{"compound": "ordered Sc0.5In0.25Al0.25N", "space_group": "P3m1", "system": "at 4 gigapascals", "method": "DFT-PBEsol", "remark": "doubtful: the cell's symmetry or starting geometry may have kept it from a lower structure", "softest optical mode frequency at q = 0 (negative if unstable) [cm-1]": 86.12, "mean phonon thermal conductivity κ_ph at a temperature of 300 K [W/m·K]": 31.23, "κ_lat ⊥ c at 300 K [W/m·K]": 37.75, "phonon thermal conductivity along the c-axis at 300 K [W/m·K]": 18.19, "mean phonon thermal conductivity κ_ph at 300 K, excluding phonon-isotope scattering [W/m·K]": 31.28}
{"compound": "hcp Co", "system": "+1% [1-100] uniaxial strain", "method": "mBEEF", "volume [Å^3/atom]": 10.5, "experimental value": "unstrained Co (P63/mmc): volume 11.07 Å³/atom (diffraction)"}
{"compound": "K2NiF4-type Ba2ZrO4", "method": "DD-RSH-CAM", "calculated direct gap E_g,dir [eV]": 6.042}
{"compound": "MnCu2Ga", "space_group": "P4/mmm", "method": "PBEsol+DMFT", "remark": "not the ground state", "largest screened d-shell local moment in the paramagnetic phase [Bohr magnetons]": 3.119, "instantaneous d-shell moment (maximum over sites) [Bohr magnetons]": 3.345}
{"compound": "LaAlH6", "space_group": "Fm-3m", "method": "DFT-PBEsol", "formation energy per atom [eV atom⁻¹]": -0.07}
{"compound": "NaBiSeTe", "space_group": "R3m", "method": "DFT-HSE06", "conduction-band effective mass [mₑ]": 0.17}
{"compound": "ordered BaS0.25Se0.75", "space_group": "Cmmm", "system": "under biaxial strain of -1.2% in the (100) plane", "method": "DFT-HSE06", "calculated VBM–CBM gap [eV]": 2.83}
{"compound": "Sc3Hf2AlRh6", "space_group": "Immm", "system": "under biaxial strain of -2.4% in the (010) plane", "method": "MACE-MPA-0 (machine-learned potential)", "remark": "without LO-TO splitting", "ω_max(Γ) [cm-1]": 282}
{"compound": "RbTlO", "space_group": "R3m", "method": "DFT-PBEsol", "B_0 [GPa]": 28}
{"compound": "LaRu2SiAs", "space_group": "I4mm", "system": "under biaxial strain of +0.5% in the (001) plane", "method": "DFT-r2SCAN", "volume [Å^3/atom]": 18.3}
{"compound": "TaAu2", "space_group": "I4/mmm", "method": "r²SCAN+rVV10", "electronic DOS in a window of about ±0.2 eV centered on the Fermi energy [states/eV per atom]": 0.594, "mean Fermi velocity ⟨v_F⟩ [10⁵ m/s]": 4.278}
{"compound": "Sn2Pb3Si3", "space_group": "Cmm2", "system": "+1% biaxial strain in the (001) plane", "method": "PBEsol+D3(BJ)", "electronic DOS in a window of about ±0.2 eV centered on the Fermi energy [states/eV per atom]": 0.165}
{"compound": "TaWMoP3", "space_group": "R3", "method": "DFT-PBEsol", "formation energy per atom [eV atom⁻¹]": -0.75}
{"compound": "RuNiMgGa", "space_group": "F-43m", "method": "DFT-r2SCAN", "remark": "without LO-TO splitting", "ω_max(Γ) [cm-1]": 339}
{"compound": "Zr4Si2CN", "space_group": "P-3m1", "method": "HISS", "calculated VBM–CBM gap [eV]": 0.00}
{"compound": "Rb2NbSeBr3Cl2", "space_group": "Fmm2", "method": "DFT-r2SCAN", "formation energy per atom [eV atom⁻¹]": -1.66}
{"compound": "Ca2AlBiO6", "space_group": "I4/m", "method": "r²SCAN+D3(BJ)", "remark": "doubtful", "harmonic average of the effective mass of holes over crystal directions [mₑ]": 1.774}
{"compound": "Co2AlSi2", "space_group": "P-3m1", "method": "RPA@r²SCAN", "formation energy per atom [eV atom⁻¹]": -0.38}
{"compound": "hexagonal ZrO", "system": "+1.6% [1-100] uniaxial strain", "method": "DFT-PBEsol", "softest optical mode frequency at q = 0 (negative if unstable) [cm-1]": 189.0}
{"compound": "CsSbO2", "space_group": "C2/c", "method": "DFT-r2SCAN", "Debye temperature from elastic constants [K]": 185.1}
{"compound": "IrNi", "space_group": "Pmmn", "method": "r²SCAN+rVV10", "volume [Å^3/atom]": 12.4}
{"compound": "SrCuBr4", "space_group": "I4/mcm", "method": "SevenNet-l3i5 (machine-learned potential)", "remark": "without LO-TO splitting", "ω_max(Γ) [cm-1]": 198}
{"compound": "ordered Ba0.8Sr0.2Te", "space_group": "R-3m", "method": "MS-PBEl", "conduction-band effective mass [mₑ]": 0.40}
{"compound": "HfZrZnIn", "space_group": "P4mm", "system": "in the HfTiZnIn lattice", "method": "DFT-HSE06", "remark": "without LO-TO splitting", "ω_max(Γ) [cm-1]": 216}